Computed values

Within PET-OMat-S (machine-learned potential), Ru2CuNi (Pmmm) is found to have a lowest zone-centre optic mode frequency (negative when imaginary) of 106.3 1/cm.

rocksalt VN was studied in SevenNet-l3i5 (machine-learned potential), where its K0 equals 326 GPa. As measured, VN (B1, Fm-3m) has a bulk modulus of 268 GPa (film on MgO substrate, may not reflect bulk value).

Within PBE0@PBE, W4SSe7 (P3m1) ((0001) plane strained biaxially by -2.4%) is found to have a theoretical minimum vertical band gap of 2.735 eV.

A 2D sheet of Bi2S3 was studied in r2SCAN meta-GGA, where its electron affinity equals 4.3 eV.

Within DFT (PBE), GaAl2Sb3 (Imm2) (+2% [010] uniaxial strain, lateral dimensions fixed) is found to have a harmonic mean of the directional hole effective masses of 0.094 m_e, a total energy per atom referenced to zero strain of 3.249 meV per atom and a σ_uniaxial (tensile > 0) of 1.733 GPa.

InGa2AlSb4 (P1) (P1 order with 80% unlike pairs) was studied in DFT (PBE), where its mean atomic volume equals 32 Å^3/atom.

CsKTeCl6 (F-43m) (-1% uniaxial strain along [110]) was studied in DFT (PBEsol) (remark: doubtful), where its harmonic mean of the directional hole effective masses equals 2.232 m_e.

Within r2SCAN meta-GGA, CdZn3SSe3 (R3m) (uniaxially strained by -1% along [1-100]) is found to have a c of 9.945 Å, a mass density of 5.159 g/cm3, a mean nearest-neighbour (NN) spacing of 2.419 Å, a minimum distance from Zn to its nearest neighbors of 2.363 Å, a distance from Zn to its farthest first-shell neighbor of 2.467 Å and a mean transverse normal strain of 0.327 %.

Within r2SCAN meta-GGA, MoFeB2 (Pmc2_1) is found to have a DOS near EF (about ±0.2 eV) of 0.467 states/eV per atom, a spin polarisation near the Fermi level of -25.24 % and a maximum site-projected spin moment of 2.327 μ_B.

Within DFT (PBE), ZrCl3 (P63/mcm) (remark: doubtful: it includes the strain energy of another functional's geometry) is found to have a ΔHf of -1.8 eV/atom. Experimentally, ZrCl3 (phase not stated) has a formation enthalpy of -171 kcal/mol (298 K).

Ba2ScNbO6 (Pmm2) (+2.4% biaxial strain in the (010) plane) was studied in r2SCAN meta-GGA (remark: doubtful), where its me* equals 1.19 m_e.

Within DFT (PBEsol), Cs2Pb2Cl3Br3 (P4mm) is found to have a mean atomic volume of 38 Å^3/atom.

Ga2TeSe (P-6m2) was studied in PET-OMat-S+D3(BJ) (machine-learned potential), where its lowest zone-centre optic mode frequency (negative when imaginary) equals 18.73 1/cm.

Within MACE-MPA-0 (machine-learned potential), luzonite-type In3GaAs4 (P-43m) is found to have a lowest zone-centre optic mode frequency (negative when imaginary) of 54.33 1/cm.

Within MACE-MPA-0 (machine-learned potential), LuAl3O6 (R3) is found to have a K0 of 192 GPa.

Within WC, marcasite-type FeSe2 (Pnnm) (-1% biaxial strain in the (010) plane) is found to have a mean atomic volume of 16 Å^3/atom. Measurements on unstrained FeSe2 (Pnnm) find a volume of 16.51 Å³/atom (148 K, diffraction).